Computed values

DFT-PBEsol predicts that L10 AuAg has an electronic density of states near the Fermi level (within about 0.2 eV) of 0.291 states/eV per atom and an avg. Fermi velocity v_F of 12.12 10⁵ m/s.
rev-vdW-DF2 predicts that cyclododecasulfur (sulfur) (-1.5% biaxial strain in the (001) plane) has an E_strain of 1.153 meV per atom and an average in-plane normal stress (+ tensile, − compressive) of -0.427 GPa.
DFT-PBEsol predicts that nickel oxide (space group Fm-3m) (spins alternating (111) planes) has a total magnetic moment per atom of 0.00 Bohr magnetons per atom.
hybrid DFT (HSE06) predicts that Cs2NiIClBr2 (space group Pm) has a calculated band-gap energy of 2.78 eV.
DFT-PBEsol predicts that Cs4RbKBi2 (space group P-6m2) has a calculated band-gap energy of 0.00 eV.
MACE-MPA-0 (machine-learned potential) gives TiPtCoCu (space group Pmmm) an isotropic shear modulus μ (Hill approximation) of 93.24 GPa, a Hill Young's modulus E_H of 242.3 GPa, an isotropic Poisson ratio (VRH) of 0.300, a longitudinal acoustic velocity (polycrystalline average) of 5.339 km s⁻¹, a polycrystalline transverse sound velocity of 2.856 km s⁻¹ and a Debye temperature derived from elastic moduli of 401.1 K.
rVV10 gives C17H10N5O8Se4 (space group P-1) (remark: doubtful) a m_h* (harmonic average over directions) of 2.344 mₑ.
DFT (LDA) gives simple cubic barium bismuthate (at 2 GPa) an atomic volume of 15.8 Å³/atom. When BaBiO3 (C2/m) at ambient pressure is measured, the volume is 16.51 Å³/atom (diffraction).
DFT (r2SCAN) gives kesterite Cu2ZnSnSe4 (space group I-4) a cell length a of 5.700 Å, a cell length c of 11.39 Å, a mass per unit volume of 5.630 g/cm^3 and a mean nearest-neighbour (NN) spacing of 2.441 Å. In experiments on it, a = 5.69 Å (polycrystal, X-ray diffraction) and the density is 5.67 g/cm³.
DFT-PBEsol gives TlFeSe2 (space group C2/m) (-3% uniaxial strain along [010]) (remark: not the ground state; doubtful) an atomic volume of 22.7 Å³/atom. When unstrained TlFeSe2 (C2/m) is measured, the volume is 25.75 Å³/atom (diffraction).
DFT (r2SCAN) predicts that Si3Ge5O16 (space group P1) (at 6 GPa) has an electron band mass of 0.45 mₑ.
DFT (r2SCAN) predicts that a 2D sheet of ScSbSe3 (-0.8% biaxial strain in its plane) has a m_h* (harmonic average over directions) of 0.415 mₑ, an E_strain of 1.287 meV per atom and a mean in-plane 2D stress (positive = tensile) of -0.871 N/m.
PET-OMat-S (machine-learned potential) gives Ti4AlGeC2 (space group P-6m2) a minimum optical phonon frequency ω_min at the Γ point (imaginary modes negative) of 99.55 1/cm.
HSE06+D3 gives ZrTeSe4 (space group C2/m) (+3% biaxial strain in the (100) plane) an electron band mass of 0.15 mₑ.
MACE-MPA-0 (machine-learned potential) predicts that Cd5Zn2Te7 (space group R3m) has an isotropic shear modulus μ (Hill approximation) of 13.29 GPa, a Hill Young's modulus E_H of 35.53 GPa, a C11 of 57.09 GPa, a C12 of 26.72 GPa, a C13 of 22.94 GPa and a C33 of 67.50 GPa.
DFT-PBEsol predicts that Sr5TaSb3O15 (space group P3m1) has a calculated minimum direct energy gap of 1.235 eV.
vdW-DF-C09 predicts that 3R-tantalum disulfide (+1% uniaxial strain along [1-100], other dimensions held) has a calculated band-gap energy of 0.00 eV.
DFT (r2SCAN) predicts that RuAgCu2 (space group P2/m) (+2.4% biaxial strain in the (001) plane) has an atomic volume of 14.0 Å³/atom.
GW (G0W0@PBE) predicts that 3C-silicon carbide (space group F-43m) (+1% biaxial strain in the (111) plane) has a calculated minimum direct energy gap of 5.513 eV. In the lab, unstrained SiC (cubic, F-43m) shows a smallest direct gap of 6.0 eV (300 K).
DFT (r2SCAN) gives PdPt3Si4 (space group P-1) (-4.5% uniaxial strain along [100]) an electronic density of states near the Fermi level (within about 0.4 eV) of 0.241 states/eV per atom, an E_strain of 20.54 meV per atom and a σ_uniaxial (tensile > 0) of -10.04 GPa.
PBEsol+D3(BJ) gives gold(I) iodide (space group Cmcm) (remark: doubtful: it relaxed to a cell whose proportions differ from the given one's by over 8%) an atomic volume of 29.0 Å³/atom. When AuI (P42/ncm) is measured, the volume is 32.48 Å³/atom (diffraction).
DFT-PBEsol gives PbSn2Se3 (space group Immm) (+2.25% biaxial strain in the (001) plane, other dimensions held) an E_strain of 10.43 meV per atom and an average in-plane normal stress (+ tensile, − compressive) of 2.613 GPa.
DFT (r2SCAN) gives Rh4Co4Hg4Al3Ga (space group P-43m) (at 1.5 GPa) a total magnetic moment per atom of 0.34 Bohr magnetons per atom.
DFT (LDA) predicts that TaNbWMo (space group Imm2) (remark: doubtful: it includes the strain energy of another functional's geometry) has a formation enthalpy of -0.11 eV per atom.